Computed values

WMoS2Te2 in Cm, sheet, 1 layer by PBE0@PBE (remark: doubtful) => electron affinity 4.06 eV
molybdic anhydride-II in P21/m, no. 11, ultrathin sheet, 2-layer stack by PBE0@PBE => electron affinity 5.99 eV; vs lab value: MoO3 (Pnma): electron affinity 6.4 eV
Ga4In2SeS5, neutral S vacancy (V_S) (site 1 of 5) in a sheet, 36 atoms per supercell by DFT (PBE) (remark: doubtful) => electron affinity 4.80 eV
MoSSe in P63mc, no. 186, ultrathin sheet, 2-layer stack by DFT-LDA (remark: doubtful) => electron affinity 5.22 eV
W2Se3S in Cm, no. 8, ultrathin sheet, 2-layer stack by vdW-DF (remark: doubtful) => electron affinity 3.69 eV
GaRbF4 in I-4m2, no. 119, (100) face, 7.4 Å thin film by DFT (PBE) => electron affinity 3.41 eV
Sn2S3Se in Cm, sheet, 3 layers by r2SCAN+rVV10 (remark: doubtful) => electron affinity 5.14 eV
AlGa4PAs4 in I-4m2, no. 119, (100) face, 8.0 Å thin film by DFT-LDA => electron affinity 4.34 eV
indium(II) selenide (InSe) in R3m, no. 160, ultrathin sheet, 3-layer stack by HSE06@PBE => electron affinity 4.44 eV; vs lab value: InSe (layered, R3m): electron affinity 4.45 eV (few layers)
Mo3Se2S4, neutral antisite S on the Se sublattice (S_Se) in a sheet, 36 atoms per supercell by DFT (PBE) (remark: doubtful) => electron affinity 4.13 eV
magnesium germanium diphosphide (MgGeP2) in Pna21, no. 33, (010) face, 12.2 Å thin film by PBE+D3(BJ) => electron affinity 3.84 eV
AlScN2 in R-3m, no. 166, (11-20) face, 7.6 Å thin film by DFT (PBE) => electron affinity 2.97 eV
CdZnS2 in R3m, (11-20) surface, 6.0 Å film by DFT (PBE) => electron affinity 3.98 eV
cubic gallium monoarsenide, (110) face, 12.2 Å thin film by DFT-LDA => electron affinity 4.32 eV; vs lab value: electron affinity 4.07 eV (single crystal, (110) face, photoelectric threshold minus gap)
yttrium orthoniobate (YNbO4) in P21, no. 4, (100) face, 5.1 Å thin film by HSE06+D3(BJ)-ATM => electron affinity 3.65 eV
Pb4SSe2Te in C2/m, no. 12, (100) face, 21.3 Å thin film by DFT (PBE) => electron affinity 4.46 eV
Bi2SrO4 in C2/m, no. 12, ultrathin sheet, 2-layer stack by PBE+D3(BJ) => electron affinity 2.07 eV
3C-gallium monophosphide, (110) face, 9.6 Å thin film by SCAN => electron affinity 4.39 eV; vs lab value: electron affinity 3.74 eV ((110) face, photoemission ionisation energy less the band gap)
wurtzite mercury(II) telluride in P63mc, no. 186, (10-10) face, 4.0 Å thin film by r2SCAN+D4 => electron affinity 3.94 eV; vs lab value: HgTe (F-43m): electron affinity 5.5 eV
In2SeS in R3m, no. 160, ultrathin sheet, layer count 1 by DFT-LDA (remark: doubtful) => electron affinity 4.89 eV
hexagonal Na3Sb in P63/mmc, (10-11) surface, 8.3 Å film by HSE06 hybrid DFT => electron affinity 2.27 eV; vs lab value: Na3Sb (hexagonal, P63/mmc): electron affinity 2.5 eV (n-type photocathode)
cristobalite silicon(IV) oxide in P41212, no. 92, (001) face, 8.6 Å thin film by DFT (PBE) => electron affinity 3.99 eV; vs lab value: SiO2 (phase not stated): electron affinity 0.9 eV
copper silver sulfide (AgCuS) in Cmcm, no. 63, (010) face, 13.5 Å thin film by DFT (PBE) => electron affinity 4.52 eV
TiGeO4 in Cmmm, no. 65, (010) face, 6.4 Å thin film by WC => electron affinity 6.06 eV